The point defect Fe_Ir (next to 6 Sn and 3 U) in UIrSn in #189 (16.7% Fe) was studied in DFT-LDA, where its electronic density of states near the Fermi level (within about 0.4 eV) equals 2.024 states/eV per atom, its spin polarization P close to the Fermi level equals 67.68 %, its total spin moment per cell equals 11.28 Bohr magnetons and its maximum spin magnetic moment on a single atom equals 1.826 Bohr magnetons.

RbKSb2S4 in #5 was studied in GGA-PBEsol (remark: without LO-TO splitting), where its ω_max(Γ) equals 327 1/cm.

Within HSE, a Sr2In3Bi2(1 0 0) slab in #12 (11.2 Å film) is found to have an electronic density of states near the Fermi level (within about 0.2 eV) of 0.381 states/eV per atom.

Within HSEsol, an AgCuAl2Te4(1 0 0) slab in #121 (9.1 Å film) is found to have an ionisation energy of 5.59 eV.

HfNb2Ga2 in #127 was studied in GGA-PBEsol, where its calculated energy gap equals 0.00 eV.

a RbKS(1 0 0) slab in #62 (12.2 Å film) was studied in MGGAC, where its ionisation energy equals 2.71 eV.

a CoNi4Cu5(1 0 0) slab in #12 (12.4 Å film) was studied in r²SCAN, where its total magnetic moment per atom equals 0.40 μ_B/atom.

Fe substituting for Al in AgAlTe2 in I-42d (10% Fe) was studied in GGA-PBEsol (remark: doubtful), where its calculated widest DOS gap near the Fermi level EF equals 0.297 eV. Experiment gives undoped AgAlTe2 (chalcopyrite, I-42d) a band gap of 2.35 eV.

Ti5Ge in #12 was studied in r2SCAN-L, where its electronic density of states near the Fermi level (within about 0.4 eV) equals 1.234 states/eV per atom.

B2 RuAl in #221 was studied in r²SCAN, where its cell parameter a equals 2.982 Å. In experiments on RuAl (Pm-3m), a = 2.992 Å (diffraction).

Ti substituting for In in a sheet of InCl3 (1 in 8) was studied in HSE03, where its ionisation energy equals 6.99 eV.

Within r²SCAN, Y3NiIn5 in #189 is found to have an atomic volume of 23.5 Å^3/atom.